[r2SCAN+rVV10, against HSE06's band edges] Ag2Ga2TeSe3 [C2], interstitial H: energy separation between the deepest defect level and the nearest band edge = 0.37 eV, depth of the donor charge transition level from the CBM = 0.37 eV, acceptor transition level relative to the valence band maximum = 1.00 eV, formation energy of H_i⁺ at the VBM = 0.88 eV
[r2SCAN+rVV10] RaSr2Ge2Si2Se [I4cm]: B0 = 40 GPa
[HSE06] Li4Mg4Ge3Se12 [Pc]: calculated energy band gap = 2.78 eV
[r2SCAN] Fe2MnGe [P4/mmm]: ΔHf = -0.09 eV per atom
[r2SCAN] LaCl3 [Cmcm]: ΔHf = -2.76 eV per atom; vs experimental value: LaCl3 (P63/m): formation enthalpy = -2.774 eV/atom (298 K, evaluated from experimental literature data)
[r2SCAN] CsK3Lu4Hf4O16 [P-1]: ρ_calc = 6.29 g/cm³, cohesive energy = 6.57 eV per atom
[HSE06] Sb4Si3O12 [I-43d]: calculated min. direct gap = 5.42 eV, calculated Eg^SOC = 5.32 eV
[HSE06] Ca(OH)2 [P-3m1]: calculated energy band gap = 6.05 eV